Calculated properties

According to rigid-ion Morse (force field), B1 CaO (-2% biaxial strain in the (111) plane) has a volume per atom of 13.3 Å³ per atom. When unstrained CaO (Fm-3m) is measured, the volume is 13.91 Å³/atom (diffraction).
At the HSE06 level, BaWAs3 in C2/m shows a calculated VBM–CBM gap of 0.00 eV.
According to HSE06, ordered AlP$_{0.5}$Sb$_{0.5}$ in #160 (at 2 GPa) has a calculated direct band gap of 1.264 eV.
According to PBEsol, LaAu$_2$Sn$_2$ in #139 (on the lattice of LaAu2Ge2) (remark: without LO-TO splitting) has a highest Γ-point phonon frequency of 284 cm⁻¹.
At the PET-MAD-S 1.6+D3(BJ) (machine-learned potential) level, YLu$_2$F$_3$Br$_6$ in #12 shows an enthalpy of formation of -3.01 eV/atom.
According to N12, Ba$_2$ZnF$_6$ in #164 (+1.5% uniaxial strain along [0001], other dimensions held) has an average high-frequency dielectric constant of 2.540, a mean long-wavelength refractive index of 1.594 and a birefringence (n$_e$ − n$_o$) of -0.003.
At the TASK level, VCoSi in #216 (+2.4% biaxial strain in the (001) plane, other dimensions held) shows a calculated direct band gap of 1.450 eV.
According to N12, Nb4RuMo3 in P4/mmm has a volume per atom of 16.2 Å³ per atom.
At the PET-OMat-S (machine-learned potential) level, AlB2-type BaGa$_2$ shows a volume per atom of 29.5 Å³ per atom.
According to MACE-MPA-0 (machine-learned potential), CsRbThGeS$_4$ in #10 has a volume per atom of 30.0 Å³ per atom.
At the HSE06 level, ZrPtPb in F-43m (on the lattice of ZrPtSn) shows a calculated direct band gap of 2.104 eV.
At the PET-MAD-S 1.6 (machine-learned potential) level, SrPd2Au4 in I4/mmm shows a softest optical mode frequency at q = 0 (negative if unstable) of 41.13 cm⁻¹.